Computed values

Formula	Space group	Theory	Remark	Result	measured
cubic MgScIrCu	F4̄3m	DFT (r2SCAN)	-	density 8.499 g/cm³; mean distance to the nearest neighbour 2.742 Å; lattice constant a 6.333 Å; mean distance from the Cu site to its 8 nearest neighbours 2.742 Å	-
orthorhombic SnSi₅Ge₄	Imm2	DFT (r2SCAN)	-	density 4.072 g/cm³; mean distance to the nearest neighbour 2.419 Å; lattice constant a 3.984 Å; lattice constant b 19.95 Å; lattice constant c 5.640 Å; mean distance from Ge to its 4 nearest neighbours 2.414 Å	-
orthorhombic Si₂ZrTiO₈	Cmm2	hybrid DFT (HSE06)	-	density 4.679 g/cm³; mean distance to the nearest neighbour 1.812 Å; lattice constant a 6.178 Å; lattice constant b 6.345 Å; lattice constant c 5.852 Å; mean distance from the Si site to its 6 nearest neighbours 1.811 Å	-
tetragonal BaMgTe₂	P4/mmm	DFT (r2SCAN)	-	density 4.710 g/cm³; mean distance to the nearest neighbour 3.323 Å; mean distance from Ba to its 6 nearest neighbours 3.324 Å; mean distance from Mg to its 6 nearest neighbours 3.324 Å	-
tetragonal CsRbIn₂O₄	I4̄	DFT (r2SCAN)	-	density 5.261 g/cm³; mean distance to the nearest neighbour 2.280 Å; lattice constant a 6.251 Å; lattice constant c 8.272 Å; mean distance from In to its 4 nearest neighbours 2.060 Å	-
Hf4CuZn	P4/mmm	DFT (r2SCAN)	-	density 12.25 g/cm³; mean distance to the nearest neighbour 2.864 Å; lattice constant a 3.182 Å; lattice constant c 11.28 Å; mean distance from the Hf site to its 12 nearest neighbours 3.040 Å	-
tetragonal CGSe (CuGaSe₂)	I4̄2m	DFT (r2SCAN)	-	density 5.049 g/cm³; mean distance to the nearest neighbour 2.301 Å; lattice constant a 5.542 Å; lattice constant c 12.47 Å; mean distance from Ga to its 4 nearest neighbours 2.470 Å	CuGaSe2 (chalcopyrite, I-42d): density = 5.45 g/cm³
rhombohedral TiZrPbSe₆	R3	r2SCAN+rVV10	-	density 6.017 g/cm³; mean distance to the nearest neighbour 2.617 Å; lattice constant a 6.624 Å; lattice constant c 17.87 Å; mean distance from the Pb site to its 6 nearest neighbours 2.881 Å	-
cubic LiRhAl₂	Fm3̄m	DFT (r2SCAN)	-	density 5.053 g/cm³; mean distance to the nearest neighbour 2.595 Å; lattice constant a 5.994 Å; mean distance from the Rh site to its 8 nearest neighbours 2.595 Å	a = 5.977 Å (diffraction)
monoclinic ZrPbTeSe₆	Cm	DFT (PBEsol)	-	density 6.510 g/cm³; mean distance to the nearest neighbour 2.728 Å; lattice constant a 13.43 Å; lattice constant b 3.842 Å; lattice constant c 8.985 Å; β of the conventional cell 98.09 °	-
Y2RhAuAl4	Amm2	DFT (r2SCAN)	-	density 6.339 g/cm³; mean distance to the nearest neighbour 2.654 Å; lattice constant a 6.974 Å; lattice constant b 4.248 Å; lattice constant c 10.36 Å; mean distance from the Au site to its 9 nearest neighbours 2.765 Å	-
monoclinic Fe₂Sb₂O₇	C2/m	DFT (PBEsol)	not the ground state; doubtful	density 5.127 g/cm³; mean distance from the Sb site to its 4 nearest neighbours 1.953 Å	-
tetragonal Ba₆AlGaO₁₀	I4̄2m	DFT (r2SCAN)	-	density 5.847 g/cm³; mean distance to the nearest neighbour 2.203 Å; lattice constant a 7.224 Å; lattice constant c 11.76 Å; mean distance from Al to its 4 nearest neighbours 1.766 Å; mean distance from Ga to its 4 nearest neighbours 1.845 Å	-
monoclinic CdZnHg₂Se₃Te	Cm	DFT (r2SCAN)	-	density 6.738 g/cm³; mean distance to the nearest neighbour 2.592 Å; lattice constant a 16.17 Å; lattice constant b 4.326 Å; lattice constant c 7.497 Å; β of the conventional cell 117.5 °	-
TlAlNAs	R3m	DFT (PBEsol)	-	density 7.205 g/cm³; mean distance to the nearest neighbour 2.179 Å; lattice constant a 3.305 Å; lattice constant c 46.82 Å; mean distance from the Tl site to its first shell of neighbours 2.348 Å	-
monoclinic KLiF₂	C2/m	hybrid DFT (HSE06)	-	density 2.376 g/cm³; mean distance to the nearest neighbour 2.043 Å; lattice constant a 6.004 Å; lattice constant b 11.87 Å; lattice constant c 5.122 Å; β of the conventional cell 105.1 °	-